Computed values

GGA-PBEsol run on indium tungsten oxide In6WO12 (R-3) finished: theoretical energy gap = 2.0 eV
PBEsol+D3 run on C14H4F6N4 (P-1) finished: E_f = -0.4 eV atom⁻¹
DFT-LDA run on PbSi5Ge6 (P3m1), under 1.5 GPa finished: density of electronic states g(E) within roughly 0.4 eV on either side of the Fermi level = 0.166 states/eV per atom
GGA-PBEsol run on TiRuAl2 intermetallic (F-43m), ε_biax = +2.25% in the (111) plane, all other strains zero (remark: doubtful: the gap is so narrow that the bands may be inverted) finished: harmonic average of the effective mass of holes over crystal directions = 0.636 m₀
r²SCAN run on AgBr3 (R-3m) finished: cell volume per atom = 31 Å³/atom
GGA-PBEsol run on FeRh4Zn2Sn intermetallic (P4/mmm) finished: magnetization M = 0.5 μB/atom
HSE06+D3 run on C14H14Cl2HgN2O (P-1), under 3 GPa finished: theoretical lowest direct bandgap = 2.985 eV, harmonic average of the effective mass of holes over crystal directions = 3.406 m₀
r²SCAN+D3(BJ) run on C10H5ClSe3 (P-1) finished: me* = 2.25 m₀
GGA-PBEsol run on SnO2 (Pbca) finished: GH = 71.63 GPa, VRH-averaged elastic modulus E = 187.9 GPa, ν_VRH = 0.311, polycrystalline longitudinal elastic wave velocity vl = 6.327 km/s, vt (polycrystal) = 3.312 km/s, Debye temperature from elastic constants = 471.8 K; vs observed: SnO2 (P42/mnm): Young's modulus 263 GPa (298 K), Poisson's ratio 0.291 (polycrystal, 293 K), transverse speed of sound 3.81 km/s; SnO2 (cassiterite (rutile structure), P42/mnm): shear modulus 101.8 GPa (298 K, isotropic average); SnO2 (rutile, P42/mnm): longitudinal speed of sound 7.02 km/s, Debye temperature 563 K
HSE run on Ga3PAsSb (P3m1) finished: theoretical energy gap = 0.3 eV
GGA-PBEsol run on BaIrRh2In4 intermetallic (R-3m) finished: K0 = 77 GPa
r²SCAN run on Zn2Sn2P3Sb (C2) finished: me* = 0.07 m₀
GGA-PBEsol run on Mg3Y3PtCoAl (P-6) finished: reflectivity at 589 nm = 60.80 %, index of refraction at 589 nm = 2.466, imaginary part of the refractive index at 589 nm = 3.626, index of refraction at 193 nm = 1.079, imaginary part of the refractive index at 193 nm = 1.937
MACE-MPA-0 (machine-learned potential) run on Ca2LiZn3Al4 intermetallic (P-4m2) finished: lowest zone-center optical phonon frequency (negative if imaginary) = 76.02 cm-1
GGA-PBEsol run on CuIn2Bi intermetallic (R3m), under 3 GPa finished: cell volume per atom = 23 Å³/atom
MACE-MPA-0 (machine-learned potential) run on Nb3TiSi2Sn2 (P-3m1), 20% unlike-species pairs, P-3m1 ordering finished: cell volume per atom = 19 Å³/atom
HSE run on In2ScAl5N8 (Cm) finished: theoretical lowest direct bandgap = 3.311 eV
r²SCAN run on VSe (P63/mmc), +2% biaxial strain in the (0001) plane (remark: not the ground state) finished: lattice parameter along the a axis = 3.865 Å, lattice parameter c = 6.111 Å, ρ = 5.459 g/cm³, average nearest-neighbour interatomic distance = 2.704 Å, distance from vanadium to the closest atom in its first coordination shell = 2.704 Å, d_max from V to its first coordination shell = 3.055 Å; vs observed: unstrained VSe (P63/mmc): a = 3.66, c = 5.988 Å (powder)
r²SCAN run on LaY2Co4Ga2 intermetallic (C2/m), +1.5% uniaxial deformation along [001] finished: d_max from La to its first coordination shell = 2.679 Å
PET-OMat-S (machine-learned potential) run on iron sulfide FeS (P6_3/mmc) finished: cell volume per atom = 12 Å³/atom; vs observed: FeS (P-62c): volume 15.08 Å³/atom (294 K, diffraction)
DD-RSH-CAM run on magnesium nickel oxide Mg4NiO5 (C2/m), parallel (FM) spin order finished: theoretical energy gap = 7.2 eV
PET-OMat-S (machine-learned potential) run on ordered AlAs0.25Sb0.75 (I-42m) finished: E_f = -0.2 eV atom⁻¹
DD-RSH-CAM run on ordered Sr0.75Ca0.25S (P4/mmm) finished: theoretical energy gap = 4.0 eV
HSE run on ordered Rb2Zn0.5Cd0.5Ge0.5Sn0.5 (Cm) finished: ⟨d⟩ from the Ge site to its 2 NNs = 2.521 Å
BLYP run on rambergite (MnS) (remark: not the ground state) finished: cell volume per atom = 24 Å³/atom; vs observed: MnS (F-43m): volume 21.95 Å³/atom (diffraction)
PBEsol+SOC run on tetragonal U3Si (remark: doubtful: it includes the strain energy of another functional's geometry) finished: E_f = -0.3 eV atom⁻¹; vs observed: formation enthalpy -100 kJ/mol (fluorine bomb calorimetry)
HSE06+D3 run on GaIn2Se2S (P3m1), under 1 GPa finished: lattice parameter c = 24.39 Å
LAK run on hafnium iron lead oxide HfFePb2O6 (Fm-3m) (remark: doubtful: it includes the strain energy of another functional's geometry) finished: E_f = -2.2 eV atom⁻¹
B3LYP run on barium manganese zinc fluoride BaMnZnF6 (P312) finished: magnetization M = 0.6 μB/atom
r²SCAN run on ordered Ga0.4Al0.6As0.2Sb0.8 (Cm), -1% uniaxial deformation along [010] finished: theoretical energy gap = 0.8 eV
PET-OMAD-S (machine-learned potential) run on Au2AgCu2Sn2 intermetallic (C2/m) finished: lowest zone-center optical phonon frequency (negative if imaginary) = 22.56 cm-1
PBEsol+SOC run on UPd2Al3 intermetallic (P6/mmm) (remark: not the ground state) finished: magnetization M = 0.3 μB/atom